First-principles data

DFT-HSE06 predicts that Ni4Pt5Rh (space group P4/mmm) has an energy of formation of -0.31 eV/atom. DFT-PBEsol predicts that ScPd6Te (space group P4/mmm) has a volume of 15.7 Å³/atom. When unstrained PdS (tetragonal PdS, P42/m) is measured, the highest zone-centre phonon is 400.1 cm⁻¹ (ceramic, 10 K, Raman scattering). DFT (LDA) gives palladium(II) sulfide (space group P6_3/mmc) (-1% biaxial strain in the (0001) plane) (remark: without LO-TO splitting) a top optical phonon of 246 cm-1. DFT-r2SCAN predicts that Cu5Rh (space group P4/mmm) has a volume of 12.0 Å³/atom. HSE06@PBE predicts that LiBGeO4 (space group I-4) (+1% biaxial strain in the (110) plane, other dimensions held) has a calculated band gap of 6.58 eV. DFT-r2SCAN gives AuCa4Pd2 (space group R-3m) a volume of 25.4 Å³/atom. PBEsol+SOC gives Mg3La3Pt2Pd (space group P-62m) (+1% biaxial strain in the (0001) plane) a calculated band gap of 0.00 eV. DFT-HSE06 predicts that Co2HfIr2Pb2Zr (space group P-4m2) (remark: doubtful: it relaxed to a cell whose proportions differ from the given one's by over 8%) has a net moment of 0.50 μB/atom. In experiments on Sr2NF (Fd-3m), a = 10.765 Å (single crystal, single-crystal X-ray diffraction). DFT-HSE06 predicts that Sr2NF (space group Fd-3m) has a lattice constant a of 10.68 Å, a density of 4.547 g/cm³ and a mean distance to the nearest neighbour of 2.622 Å. DFT-PBEsol predicts that Mg6O8Pb (space group Fm-3m) has a lowest optical phonon at the zone centre (negative if imaginary) of 143.8 cm⁻¹. GAM gives Ge2NiRu2 (space group P4/mbm) (at 5 GPa) a volume of 13.5 Å³/atom. DFT-PBEsol predicts that Mg2Se3TeZn2 (space group P3m1) has a mean electron mass of 0.12 m_e. In the lab, unstrained Fe0.3Ni0.7 (alloy, Fm-3m) shows a saturation moment per atom of 1.26 μB (magnetisation). HSE03 predicts that Fe3Ni7 (space group C2/m) (+3% biaxial strain in the (001) plane) has a net moment of 1.56 μB/atom. Experiment gives unstrained Sr2CuWO6 (I4/m) a = 5.417, c = 8.398 Å (diffraction). DFT-r2SCAN predicts that strontium copper tungstate (space group I4/m) (-0.75% biaxial strain in the (100) plane) has a lattice constant c of 8.540 Å, a density of 6.960 g/cm³, a mean distance to the nearest neighbour of 2.066 Å, a shortest distance from Sr to its first shell of neighbours of 2.622 Å, a longest distance from Sr to its first shell of neighbours of 2.717 Å and a strain normal to the (100) plane of 0.567 %. PET-OMat-S (machine-learned potential) predicts that Ag2Pd5S (space group I4mm) (remark: without LO-TO splitting) has a top optical phonon of 332 cm-1. PET-OMAD-S (machine-learned potential) predicts that C2Si5Sn7 (space group R3m) has a shear modulus (Hill average) of 24.41 GPa, a Young's modulus (Hill average) of 65.26 GPa, an elastic constant C11 of 97.84 GPa, an elastic constant C12 of 44.12 GPa, an elastic constant C13 of 48.41 GPa and an elastic constant C33 of 127.2 GPa.